Computed values

| Crystal | Symmetry | System | measured | Functional | Remark | Result |
|---|---|---|---|---|---|---|
| Bi$_2$RuFeO$_6$ | Pmm2 | - | - | DFT (r2SCAN) | doubtful | net spin moment 0.31 Bohr magnetons per atom |
| CdMgS2 | P3m1 | - | - | DFT (PBE) | - | Voigt–Reuss–Hill shear modulus 18.20 GPa; Hill-averaged Young's modulus 49.08 GPa; single-crystal elastic constant C11 80.07 GPa; single-crystal elastic constant C12 44.75 GPa; single-crystal elastic constant C13 37.73 GPa |
| Mn$_3$Co$_6$Ga$_2$Si | I4/mmm | - | - | DFT (PBEsol) | - | lattice constant a 3.956 Å; c-axis lattice parameter 16.89 Å; ρ 8.616 g cm⁻³; mean NN distance 2.412 Å; smallest first-neighbour distance of gallium 2.438 Å; largest Ga–ligand distance in the first coordination shell 2.457 Å |
| PbZn$_5$S$_3$Se$_3$ | P3m1 | - | - | MACE-MPA-0 (machine-learned potential) | without LO-TO splitting | top zone-centre optical mode 311 cm⁻¹ |
| B2 CoFe | Pm-3m | - | ordered moment = 2.9 μB (for Fe) | DFT (PBE) | - | DOS near E$_F$ (about ±0.2 eV) 0.724 states/eV per atom; Fermi-surface average of v$_F$ 3.818 10⁵ m/s; spin polarisation near the Fermi level -56.62 %; highest spin moment of any atom 2.780 μ_B |
| rock-salt RbBr | - | +3% biaxial strain in (110), no Poisson relaxation | - | DFT (PBE) | - | conduction-band effective mass 0.40 m_0 |
| ordered SnW$_{0.5}$Mo$_{0.5}$S$_4$ | Pmm2 | - | - | DFT-LDA | - | formation enthalpy -0.57 eV/atom |
| Ga3AlSb2As2 | P-4m2 | - | - | SevenNet-l3i5 (machine-learned potential) | without LO-TO splitting | top zone-centre optical mode 323 cm⁻¹ |
| Li$_2$V$_3$GaO$_8$ | P2/c | - | - | DFT (r2SCAN) | - | net spin moment 0.29 Bohr magnetons per atom |
| InAl2AsSb2 | Cm | - | - | DFT-LDA | - | bulk elastic modulus 57 GPa |
| CoNi$_3$Si$_4$ | Pm | - | - | DFT (PBEsol) | - | lattice constant a 5.140 Å; c-axis lattice parameter 5.624 Å; ρ 6.158 g cm⁻³; mean NN distance 2.256 Å; cell angle beta (conventional cell) 90.12 ° |
| GeGa2Sb2S7 | P3m1 | - | - | r2SCAN+rVV10 | - | atomic volume 21.1 Å³ per atom |
| Fe$_2$CoNiB$_2$ | Pma2 | - | - | DFT (PBEsol) | - | DOS near E$_F$ (about ±0.4 eV) 0.916 states/eV per atom; spin polarisation near the Fermi level -27.90 %; highest spin moment of any atom 1.709 μ_B |
| WO3 | Cmcm | - | WO3 (monoclinic, P21/c): formation enthalpy = -842.7 kJ/mol, or -2.184 eV/atom (298 K) | r2SCAN+rVV10 | doubtful: it includes the strain energy of another functional's geometry | formation enthalpy -2.32 eV/atom |
| BaSnZr2O6 | P4/mmm | - | - | DFT (PBE) | doubtful: it includes the strain energy of another functional's geometry | formation enthalpy -2.79 eV/atom |
| Na3As-type Li$_3$P | - | - | bulk modulus = 30 GPa (hexagonal Na3As-type, powder, 300 K, XRD pressure-volume data) | DFT (PBE) | - | bulk elastic modulus 41 GPa |
| Hf$_2$RuNi | P4/mmm | - | - | DFT (r2SCAN) | - | DOS near E$_F$ (about ±0.2 eV) 0.649 states/eV per atom |
| CuSiO$_3$ | Pmn2$_1$ | under 2 GPa pressure | - | PBE+D3(BJ) | - | DOS near E$_F$ (about ±0.2 eV) 0.327 states/eV per atom |
| InPOF$_5$ | C2/m | - | - | DFT (PBEsol) | - | ρ 3.769 g cm⁻³; mean NN distance 1.759 Å; lattice constant a 8.774 Å; unit-cell parameter b 6.756 Å; c-axis lattice parameter 8.292 Å; cell angle beta (conventional cell) 113.0 ° |
| YNbO4 | P2/c | -2% biaxial strain in the (010) plane | unstrained YNbO4 (monoclinic fergusonite, C2/c): band gap = 4.55 eV (powder, UV-vis diffuse reflectance) | DFT (r2SCAN) | - | theoretical VBM–CBM gap 3.83 eV |
| ordered In$_{0.5}$Ga$_{0.5}$Se | R3m | uniaxial [11-20] strain of +3.6% | - | DFT-LDA | - | atomic volume 26.1 Å³ per atom |
| GeSiC2 | P-4m2 | -0.75% biaxial strain in the (001) plane | - | GFN1-xTB (tight binding) | - | atomic volume 11.7 Å³ per atom |
| LiSb$_3$S$_8$ | P2$_1$/c | under 3 GPa pressure | - | HSE06@PBE | - | theoretical E$_g$^dir 0.900 eV |
| ordered InP$_{0.25}$As$_{0.75}$ | Amm2 | - | - | GFN1-xTB (tight binding) | without LO-TO splitting | top zone-centre optical mode 321 cm⁻¹ |